Calculated properties

According to MACE-MPA-0 (machine-learned potential), Co3NiTe4 [P2/m] has a K_0 of 89 GPa. At the PBEsol level, PtAgCuAl [F-43m] shows a V/N of 14 Å³ per atom. At the HSE03 level, GeBi4Te7 [P-3m1] shows a calculated minimum direct band gap of 0.636 eV. Experimentally, it has a band gap of 0.21 eV (electrical resistivity). At the LDA level, WMoN2 [P-3m1] shows an electronic DOS in a window of about ±0.2 eV centered on the Fermi energy of 0.447 states/eV per atom and a Fermi velocity averaged over the Fermi surface of 7.308 10⁵ m/s. At the PBE level, baddeleyite-type HfO2 ((001) biaxial strain, ε = +2%) shows an electron effective mass m* of 1.48 m_e. According to PBE+D3(BJ), In5GaTe2Se4 [P3m1] (uniaxially strained by +1.5% along [11-20]) has a strain averaged over the two transverse directions of -0.429 %. According to PBEsol, InGa6AlN8 [Pm] ((010) biaxial strain, ε = +1%) has a V/N of 12 Å³ per atom. At the PBE level, Fe3Co3S8 [R-3m] (+3% biaxial strain parallel to (0001), zero out-of-plane strain) (remark: doubtful) shows a magnetization M of 0.2 μB per atom. According to PBE, CsKCl2 [R-3m] ((0001) biaxial strain, ε = +1%) has a total energy per atom referenced to zero strain of 0.271 meV/atom and a mean in-plane stress (negative in compression) of 0.196 GPa. According to PBE+rVV10L, cubic perovskite PbTiO3 (Pmmm initial structure) has a V/N of 12 Å³ per atom. As measured, PbTiO3 (P4mm) has a volume of 12.67 Å³/atom (158 K, diffraction). At the PBEsol level, alpha-quartz SiO2 [P3_121] ((0001) biaxial strain, ε = -2%) shows an a-axis length of 4.849 Å, a cell parameter along the c axis of 5.463 Å, a theoretical density of 2.691 g/cm3, a mean NN distance of 1.620 Å, a shortest bond length from O to its first coordination sphere of 1.620 Å and a distance from oxygen to the furthest atom in its first coordination sphere of 1.625 Å. When unstrained SiO2 (α-quartz (low quartz), P3121) is measured, the density is 2.65 g/cm³. When unstrained SiO2 (α-quartz, P3221) is measured, a = 4.914, c = 5.405 Å. According to LDA, GaBAsSb [R3m] has an electron effective mass m* of 0.29 m_e. According to MS2, In2AlAs3 [I-4m2] has a V/N of 26 Å³ per atom. At the r²SCAN level, rock-salt ZrN [Fm-3m] shows an electronic DOS in a window of about ±0.2 eV centered on the Fermi energy of 0.324 states/eV per atom, a Fermi velocity averaged over the Fermi surface of 10.46 10⁵ m/s, a shear modulus (VRH average) of 159.7 GPa, a Young's modulus (Voigt–Reuss–Hill average) of 398.7 GPa, a c11 of 560.0 GPa and a c12 of 116.2 GPa. When it is measured, the shear modulus is 160 GPa, the Young's modulus is 510 GPa (fcc), the C11 is 471 GPa (rock salt) and the C12 is 88 GPa (rock salt). According to PBE, WTaO4 [P-42_1m] has an electronic DOS in a window of about ±0.4 eV centered on the Fermi energy of 0.383 states/eV per atom. According to PBE, TiSiC2 [P6_3mc] has a lowest Γ-point phonon frequency excluding acoustic modes (imaginary reported as negative) of 81.84 cm-1. According to PBE, NaAgHgO2 [I4mm] has an electronic DOS in a window of about ±0.2 eV centered on the Fermi energy of 0.113 states/eV per atom. According to PBEsol, HfZrGe2S8 [P2] (remark: doubtful: it relaxed to a cell whose proportions differ from the given one's by over 8%) has an orientationally averaged effective hole mass (harmonic average) of 0.758 m_e. At the RPBE level, NaAu2N [P4/mmm] (remark: doubtful) shows a c44 of 7.43 GPa and a polycrystalline Poisson's ratio ν (Hill average) of 0.341. According to PBE, LaYCu2Sb4 [P4mm] (uniaxially strained by +2.4% along [100]) has an electronic DOS in a window of about ±0.2 eV centered on the Fermi energy of 0.331 states/eV per atom. At the PBE level, MgCd2S3 [P6_3mc] ((10-10) biaxial strain, ε = +2%) shows a V/N of 26 Å³ per atom. At the PBEsol level, WMoMnB2 [Cmmm] ((001) biaxial strain, ε = -0.75%) shows an electronic DOS in a window of about ±0.2 eV centered on the Fermi energy of 0.509 states/eV per atom, a DOS spin polarization near E_F of 12.88 %, a largest single-site spin moment (m_max) of 1.786 μB, a total energy per atom referenced to zero strain of 1.978 meV/atom and a mean in-plane stress (negative in compression) of -4.042 GPa. According to LDA, CdHgV2O7 [C2] has a V/N of 14 Å³ per atom. According to rev-vdW-DF2, MgAgAs-type ScAuSn has a V/N of 23 Å³ per atom. In experiments on ScAuSn (F-43m), the volume is 22.04 Å³/atom (diffraction).